Computed values

According to LDA, WNbS2Se2 (P3m1) has a DOS at E_F of 0.492 states/eV per atom. According to MACE-MPA-0 (machine-learned potential), Mg4ZnCdO6 (Pm) (-0.5% biaxial strain in the (001) plane) has a mean atomic volume of 10.3 A^3/atom. According to SevenNet-0 (machine-learned potential), IrCoAl2 (P4/mmm) has a frequency of the lowest Γ-point optical mode (negative values denote imaginary frequencies) of 111.8 1/cm. According to PBE, Ge2BiSbTe5 (P1) has a mean atomic volume of 33.0 A^3/atom. At the PET-OMat-S (machine-learned potential) level, Sc2GeSb2Se7 (P-3m1) (remark: doubtful: it includes the strain energy of another functional's geometry) shows a heat of formation of -0.81 eV/atom. According to LDA, ordered Cd0.5Zn0.5Te (R3m) has an a-axis length of 4.376 angstrom, a lattice parameter c of 21.60 angstrom, a density ρ of 6.022 g/cm^3, an average nearest-neighbor distance of 2.644 angstrom, a distance from cadmium to the closest atom in its first coordination shell of 2.739 angstrom and a largest Cd–ligand distance in the first coordination shell of 2.762 angstrom. At the PBEsol level, PbTi2SnO6 (P4/mmm) shows a heat of formation of -2.36 eV/atom. According to SevenNet-l3i5+D3(BJ) (machine-learned potential), bismuth oxide fluoride (BiOF) (Fddd) has an energy difference ΔE with respect to the P4/nmm phase of 21.68 meV per atom. At the LDA level, Ta3VO10 (Pm) shows a directionally averaged hole effective mass (harmonic mean) of 2.552 m₀. At the PBEsol level, PbHfH6 (C2/m) shows a mean atomic volume of 8.4 A^3/atom. According to PET-OMat-S (machine-learned potential), ZnBi2O6 (P4_2/mnm) (+3% biaxial strain in the (001) plane) has a mean atomic volume of 14.1 A^3/atom. At the SevenNet-0 (machine-learned potential) level, Cs2Ba3Sr3 (R3m) shows a mean atomic volume of 64.0 A^3/atom. According to LAK, Ba2YNbO6 (Fm-3m) (-1% biaxial strain in the (111) plane) (remark: doubtful: the result may have an error that comes from the set-up or the analysis) has a directionally averaged hole effective mass (harmonic mean) of 1.510 m₀. According to LDA, GaAlNAs (P3m1) has a mean atomic volume of 15.8 A^3/atom. At the HSE06@PBE level, a two-dimensional structure of ordered InSe0.5S0.5 (+2.4% uniaxial strain along a shortest lattice vector) shows a calculated minimum direct energy gap of 2.180 eV. At the mBJ level, strontium fluoride (SrF2) (Pnma) (+3.6% shear strain between [001] and [010]) shows a calculated energy band gap of 9.92 eV. At the SevenNet-0 (machine-learned potential) level, ScInO3 (R32) (+2% biaxial strain in the (0001) plane) shows an E(ε) − E(0) of 8.811 meV per atom and a mean in-plane normal stress in the tension-positive convention of 5.564 GPa. At the rev-vdW-DF2 level, WMoS2Te2 (P-6m2) (+1% biaxial strain in the (10-10) plane) shows an E(ε) − E(0) of 0.948 meV per atom and a mean in-plane normal stress in the tension-positive convention of 0.971 GPa. At the SCAN level, Ta (Im-3m) (at 3 GPa) shows a mean atomic volume of 17.4 A^3/atom. When Ta (Im-3m) at ambient pressure is measured, the volume is 18.01 Å³/atom (diffraction). At the PBE level, RuCo2Si6 (P-3m1) shows an a-axis length of 3.804 angstrom, a lattice parameter c of 9.743 angstrom, a density ρ of 5.269 g/cm^3 and an average nearest-neighbor distance of 2.308 angstrom. At the PW91 level, a sheet of CdSn3O4 shows a calculated minimum direct energy gap of 1.723 eV. According to r2SCAN, ReRu (R-3m) (remark: doubtful: it includes the strain energy of another functional's geometry) has a heat of formation of 0.06 eV/atom. At the MACE-MPA-0 (machine-learned potential) level, BiCoS3 (P4mm) (remark: doubtful: it includes the strain energy of another functional's geometry) shows a heat of formation of -0.13 eV/atom. At the LDA level, zinc germanium nitride (ZnGeN2) (R-3m) shows a calculated energy band gap of 0.67 eV. In experiments on ZnGeN2 (beta-NaFeO2-type orthorhombic, Pna21), the band gap is 3.4 eV (powder, UV-vis diffuse reflectance). According to MACE-MPA-0 (machine-learned potential), ordered GaAs0.2Sb0.8 (I-4m2) has a mean atomic volume of 28.6 A^3/atom. According to SevenNet-0 (machine-learned potential), ordered Ge0.9Si0.1 (R3m) (remark: without LO-TO splitting) has a highest Γ-point phonon frequency of 315 1/cm. At the PBE level, ordered ZnS0.5Te0.5 (P3m1) shows a density ρ of 4.878 g/cm^3, an average nearest-neighbor distance of 2.442 angstrom, an a-axis length of 4.111 angstrom, a lattice parameter c of 6.755 angstrom and an average distance from the Zn site to its 4 nearest neighbors of 2.528 angstrom. According to LDA, WNb (Cmmm) (remark: without LO-TO splitting) has a highest Γ-point phonon frequency of 240 1/cm. According to WC, elemental silver (Ag) (remark: doubtful) has an average DOS within approximately ±0.2 eV of the Fermi level of 0.260 states/eV per atom. According to HSE06, wurtzite CuCl (P63mc) (-1% uniaxial strain along [1-100]) has a calculated minimum direct energy gap of 2.372 eV. Measurements on unstrained CuCl (F-43m) find a band gap of 3.4 eV. According to MACE-MPA-0 (machine-learned potential), BaSrZr2O6 (Amm2) (started as Cm) has a heat of formation of -3.37 eV/atom. At the MACE-MPA-0 (machine-learned potential) level, TiGeO4 (Cmmm) shows a heat of formation of -2.48 eV/atom.